1. V2NbO7 in Pa-3: r²SCAN+U average Nb Bader charge 2.89 e, average V Bader charge 2.28 e, average O Bader charge -1.07 e
2. Am2Pd3AuSi4 in P-4m2: r2SCAN meta-GGA average volume of americium atoms by Bader partitioning 20.3 Å^3, average volume of palladium atoms by Bader partitioning 18.4 Å^3, average volume of gold atoms by Bader partitioning 21.1 Å^3, average volume of silicon atoms by Bader partitioning 15.3 Å^3
3. Ti2LiI6 in P-1: r²SCAN+U+rVV10 magnetic moment per atom 0.00 μ_B/atom
4. Ba4SbOTe in Cmcm: r²SCAN+rVV10 reflectance at 450 nm 25 %, reflectance at 550 nm 27 %, reflectance at 633 nm 21 %, reflectance at 650 nm 20 %
5. V2O2F3 in P-1: r²SCAN+U shifted to the HSE06 gap calculated optical absorption onset relative to Eg 0.13 eV, E_onset (direct absorption, α = 10/μm) 2.29 eV, linear absorption coefficient (direct transitions, 589 nm) 0.00 per μm, theoretical maximum power conversion efficiency of a 0.5 μm thick solar cell from direct absorption 17.7 %
6. KAgPO4 in Pna21: r2SCAN meta-GGA conduction-band density-of-states effective mass 4.2 m₀, effective density of states for electrons at T = 300 K 2.2e+20 cm⁻³, energy difference from the first conduction band to the next with the same spin 0.00 eV, effective mass of holes 3.5 m₀, hole DOS effective mass 8.2 m₀, Nv at 300 K 5.9e+20 cm⁻³
7. Al2Ni8Mn in C2/m: r2SCAN meta-GGA ρ × λ (worst axis) 12.9 ×10⁻¹⁶ Ω m², transport spin polarization Pt 73 %
8. NbGaSr2O6 in C2/m: HSE06 hybrid DFT calculated minimum direct band gap 4.96 eV, calculated Eg^SOC 4.94 eV; vs measured: NbGaSr2O6 (I4/m): band gap 3.8 eV (powder, diffuse reflectance)
9. CaSrLi4Si2O8 in Pbcm: r2SCAN meta-GGA mean atomic volume 10.8 Å³/atom
10. CrIr2Zn2 in I4/mmm: r2SCAN meta-GGA mean combined spin moment of each Cr atom and the polarization it induces 2.27 μB
11. ordered Pd3Ga0.5Al0.5 in Cmmm: r2SCAN meta-GGA E_f -0.57 eV per atom
12. Be17Ti2 in P63/mmc: r2SCAN meta-GGA real dielectric function ε1(633 nm) -1.1, dielectric loss factor ε″ at 633 nm wavelength 19
13. RbZrS2F in P21/m: r²SCAN+rVV10 E_f -2.39 eV per atom
14. hexagonal vanadium disilicide: r2SCAN meta-GGA average volume of vanadium atoms by Bader partitioning 9.6 Å^3, average volume of silicon atoms by Bader partitioning 13.9 Å^3
15. La4Ti5O2S12 in Amm2: r2SCAN meta-GGA μ_0M_s 0.051 T
16. Rh4NdB4 in P42/nmc: r2SCAN meta-GGA elastic constant C11 434 GPa, elastic constant C12 140 GPa, elastic constant C13 146 GPa, elastic constant C33 402 GPa, elastic constant C44 73.5 GPa, elastic constant C66 104 GPa